DFT results

Crystal, Space group, Theory, Volume [Å³/atom], experiment
Al1 Au2 Mn1, "Pmma, orthorhombic", r²SCAN, 16.3, -
B1 O3 Tl1, "C2/c, monoclinic", r2SCANh, 10.8, -
Be1 F4 Li1 Rb1, "I-4, tetragonal", r²SCAN, 14.5, -
B6 Eu1 Ni12, "R-3m, rhombohedral", r²SCAN, 10.0, volume 10.27 Å³/atom (diffraction)
Ga3 Ni1 Zr2, "Cm, monoclinic", r²SCAN, 16.6, -
Na3 Nb1 S4, "P-43m, cubic", r²SCAN, 41.0, -
LiMn2GaO6, P31c, r2SCAN+U, 9.3, -
Eu4As2O, I4/mmm, r2SCAN+rVV10, 25.1, volume 26.57 Å³/atom (diffraction)
hafnium nitride bromide (HfNBr), "P4/nmm, tetragonal", r2SCAN+rVV10, 19.0, HfNBr (Pmmn): volume 21.12 Å³/atom (diffraction)
Co2(SO4)(OH)4·H2O, "C2/c, monoclinic", r2SCAN+rVV10, 9.3, -
Fe2 Mn1 Se4, "I-42m, tetragonal", r²SCAN, 24.2, -
EuF2, P-62m, r²SCAN, 14.6, EuF2 (Fm-3m): volume 16.23 Å³/atom (diffraction)
Sb2O3, P41212, r²SCAN, 20.1, Sb2O3 (Fd-3m): volume 17.17 Å³/atom (diffraction)
Na3 Ni1 O4, "Pmn21, orthorhombic", r2SCAN+U, 12.8, -
Br1 Cl1 F2 Sr2, "Pmma, orthorhombic", GGA-PBE, 21.6, -
F6 Ti1 V1, "P21/c, monoclinic", r2SCAN+U, 14.1, -